Simulation summary

Crystal; Space group; Case; experimental value; Functional; Remark; Result
monoclinic Hf2ZrTaSe8; No. 12; isolated sheet, 1 layer; -; PBE+D3(BJ); -; formation energy per atom -1.1 eV atom⁻¹
hexagonal La6TiVO12; No. 189; -; -; WC; -; "electronic density of states near the Fermi level (within about 0.4 eV) 0.514 states/eV per atom; spin polarisation near the Fermi level 23.71 %; maximum local spin moment 1.680 Bohr magnetons; mixing enthalpy with respect to P-62m La3TiO6 and P-62m La3VO6 -1.463 meV atom⁻¹"
(110) orthorhombic Fe2CoNiB2 surface; No. 42; 5.3 Å film; -; DFT (LDA); -; surface energy 3.2 J/m^2
(100) tetragonal GeSiO4 surface; No. 113; 8.7 Å film; -; HSE06@PBE; -; ionization energy 9.8 eV
trigonal CdHg3Zn2Te6; No. 156; neutral missing Zn atom (site 2 of 2), 36-atom cell, from the pure elements; -; AM05; doubtful: it includes the strain energy of another functional's geometry; ΔEf 1.6 eV
Sb2SeTe2; R3m; -; Sb2SeTe2 (R-3m): volume 30.32 Å³/atom (302 K, diffraction); MACE-MPA-0+D3(BJ) (machine-learned potential); -; volume per atom 30 A^3/atom
tetragonal CuI; -; isolated sheet, 5 layers; CuI (F-43m): electron affinity 3 eV; PBEsol+D3(BJ); -; E_vac − E_CBM 3.1 eV
fluorite CdF2; Fm-3m; (111) surface, 19.0 Å film; bulk CdF2 (Fm-3m): band gap 8.0 eV (approximate value); HSE06@PBE; -; calculated band gap 5.0 eV
PdNiGeSi; Pmn21; -; -; DFT-PBE; -; formation energy per atom -0.4 eV atom⁻¹
tetragonal RuNiAl3; No. 107; neutral Al-on-Ni antisite defect, 25-atom cell; -; DFT-PBEsol; -; electronic density of states near the Fermi level (within about 0.4 eV) 0.223 states/eV per atom
Ga3Te2Se; -; isolated sheet; -; DFT-r2SCAN; -; E_vac − E_CBM 3.4 eV
(110) cubic LiNiCdIn surface; No. 216; 4.5 Å film; -; DFT-PBE; -; surface energy 0.8 J/m^2
In2GaN3; Cmc21; (100) surface, 15.6 Å film; -; DFT (LDA); -; E_vac − E_CBM 5.0 eV
hexagonal MoPI; No. 186; isolated sheet, 3 layers; -; r²SCAN+D3(BJ); -; "avg. NN distance rNN 2.556 angstrom; thickness excluding van der Waals radii 16.12 angstrom; mean interlayer d-spacing 6.329 angstrom"
(100) monoclinic NiCu surface; No. 12; 16.2 Å film; -; MEAM (force field); -; surface energy 1.3 J/m^2
Cs2SnBrI5; I4mm; neutral Sn interstitial, 36-atom cell; -; DFT-PBEsol; -; largest displacement of a host atom 0.803 angstrom
(010) orthorhombic BeZn2S2Se surface; No. 44; 22.2 Å film; -; DFT-PBE; -; E_vac − E_CBM 3.2 eV
(100) tetragonal rutile VO2 surface; -; 9.1 Å film; -; DFT-PBEsol; -; "electronic density of states near the Fermi level (within about 0.2 eV) 0.416 states/eV per atom; spin polarisation near the Fermi level 87.57 %; maximum local spin moment 0.967 Bohr magnetons"
rhombohedral BaScAlB2O7; No. 146; -; -; DFT-PBE; -; formation energy per atom -2.9 eV atom⁻¹
TiO2(B); No. 12; (110)-oriented surface, 10.7 Å film; bulk TiO2 (anatase, I41/amd): smallest direct gap 3.5 eV; DFT-PBEsol; -; calculated min. direct gap 2.802 eV
AlN; -; Ge atom occupying an Al lattice site in a sheet, 1 in 16; -; WC; doubtful: the k-mesh, or the interpolation on it, may be too coarse; work function φ 1.9 eV
(110) tetragonal PdNiAu2 surface; No. 123; 8.3 Å film; -; DFT-PBE; doubtful; electronic density of states near the Fermi level (within about 0.2 eV) 1.289 states/eV per atom
(001) Ni surface; -; 8.7 Å film; -; DFT-PBEsol; -; "avg. NN distance rNN 2.413 angstrom; slab thickness between the outermost nuclei 6.824 angstrom; minimum interatomic distance 2.404 angstrom"
cubic YAuPb; No. 216; -; -; DFT-PBEsol; -; electronic density of states near the Fermi level (within about 0.2 eV) 0.082 states/eV per atom